Simulation summary

| crystal | space group | system | functional | remark | result | experiment |
|---|---|---|---|---|---|---|
| La2Ni2SnSiP2 | P4mm | - | r2SCAN | - | density 6.000 g/cm³; mean distance to the nearest neighbour 2.519 Å; lattice constant a 4.145 Å; lattice constant c 9.727 Å; mean distance from the P site to its first shell of neighbours 2.827 Å | - |
| rhombohedral Ti₃NbC₂N₂ | R3̄m | pressure: 3 GPa | r2SCAN | - | volume 10.0 Å³ per atom | - |
| tetragonal PdNiInSb | P4mm | - | RPA@r2SCAN | - | energy of formation -0.19 eV per atom | - |
| monoclinic C₆H₆INO | P2₁ | pressure: 0.5 GPa | r2SCAN+D3(BJ) | - | hole mass (harmonic mean over directions) 1.550 m_e | - |
| cubic perovskite TlNiF3 | Pm-3m | - | r2SCAN+rVV10 | - | net moment 0.00 μB per atom | TlNiF3 (6H, P63/mmc): saturation moment per atom = 0.084 μB (77 K) |
| trigonal Fe₅Sn | P3̄m1 | - | LDA | doubtful: it includes the strain energy of another functional's geometry | energy of formation 0.09 eV per atom | - |
| tetragonal CaVIrGe₂ | I4̄m2 | - | LDA | - | volume 17.1 Å³ per atom | - |
| Al2TaC2 | Immm | at 4.5 GPa | r2SCAN-L | - | volume 11.6 Å³ per atom | - |
| orthorhombic In₃Ga₂P₂As₃ | Imm2 | biaxially strained by -1.2% in the (010) plane | HSE06 | - | computed smallest direct gap 1.033 eV; energy relative to the unstrained cell 3.444 meV/atom; mean in-plane stress, positive in tension -2.003 GPa | - |
| TiMoMn4 | F-43m | -0.8% biaxial strain in the (001) plane | v2-sregTM | doubtful: the average over energy may be far from the value at the Fermi level itself, and can even change the other way | density of states within about 0.2 eV of the Fermi level 1.502 states/eV per atom | - |
| Pb7SnSe8 | Fm-3m | -0.5% biaxial strain in the (001) plane | HSE06 | - | computed band gap 0.31 eV | - |
| C40 NbSi₂ | P6₂22 | - | r2SCAN | - | volume 14.5 Å³ per atom | volume = 14.60 Å³/atom (diffraction) |
| rhombohedral Ga₂AlB₂N₅ | R3m | - | r2SCAN | - | density 4.753 g/cm³; mean distance to the nearest neighbour 1.711 Å; lattice constant a 2.941 Å; lattice constant c 72.23 Å; mean distance from the N site to its first shell of neighbours 1.795 Å | - |
| trigonal BaSbAsO₆ | P3̄1m | - | MACE-MPA-0 (machine-learned potential) | - | elastic constant C44 34.99 GPa; Poisson's ratio (Hill average) 0.284; longitudinal speed of sound in a polycrystal 5.397 km/s; transverse speed of sound in a polycrystal 2.965 km/s; elastic Debye temperature 396.0 K | - |
| tetragonal CoPd₄Sn₅ | P4/mmm | - | WC | - | density of states within about 0.2 eV of the Fermi level 0.570 states/eV per atom | - |
| monoclinic Co₂PtFe₈ | C2/m | - | PBEsol | - | volume 11.6 Å³ per atom | - |
| tetragonal NiRu₆Al | P4/mmm | - | mBEEF | - | computed band gap 0.00 eV | - |
| tetragonal AgInTe₂ | P4̄m2 | - | r2SCAN | - | computed band gap 0.23 eV | AgInTe2 (chalcopyrite, I-42d): band gap = 0.96 eV |
| rhombohedral Ca₂HfBiO₆ | R3 | - | r2SCAN | - | energy of formation -2.82 eV per atom | - |
| tetragonal Pr₂Zr₂O₅S₂ | I4/mmm | pressure: 2.5 GPa | TASK | - | net moment 0.36 μB per atom | - |
| triclinic Si₃H₁₀Cl₂N₂O₄ | P1̄ | - | TASK | doubtful | hole mass (harmonic mean over directions) 4.774 m_e | - |
| chalcopyrite AgAlSe₂ | I4̄2d | - | r2SCAN | - | energy of formation -0.74 eV per atom | - |
| tetragonal Nb₂WGe₂ | P4/mbm | - | LDA (VWN) | - | computed band gap 0.00 eV | - |
| rhombohedral SrMg₂V₂O₈ | R3m | - | HSE06 | - | energy of formation -2.58 eV per atom | - |
| orthorhombic Y₃GaO₆ | Cmc2₁ | pressure: 5 GPa | HSE06 | - | computed band gap 5.53 eV | Y3GaO6 (Cmc21) at ambient pressure: band gap = 5.49 eV (powder, UV-visible absorption) |
| Bi2Al3P3S3 | Pmm2 | on the lattice of In2Al3P3S3 | PBEsol | - | density of states within about 0.4 eV of the Fermi level 0.194 states/eV per atom | - |
| tetragonal AuZn₂Ga | P4/mmm | - | TASK | - | reflectance at 589 nm 72.16 %; refractive index at 589 nm 2.571; extinction coefficient at 589 nm 4.918; refractive index at 193 nm 0.690; extinction coefficient at 193 nm 1.914 | - |
| tetragonal CrAu₂Ni | I4̄m2 | -3.6% strain applied along the [110] axis | MACE-MPA-0 (machine-learned potential) | - | volume 15.2 Å³ per atom | - |
| tetragonal CrPt₅ | P4/mmm | biaxially strained by +1% in the (001) plane | PBEsol | - | strain normal to the (001) plane -1.083 % | - |
| cubic ScNi₄Zn | F4̄3m | - | PBEsol | without LO-TO splitting | top optical phonon 395 cm⁻¹ | - |
| monoclinic MoWCoNi₂Si₄ | C2 | C2 site ordering, fraction of unlike pairs = 0% | r2SCAN+rVV10 | - | energy of formation -0.07 eV per atom | - |
| trigonal HfZr₃Sb₂P₂ | P3m1 | biaxially strained by -1% in the (101̄0) plane | HSE06 | - | volume 20.6 Å³ per atom | - |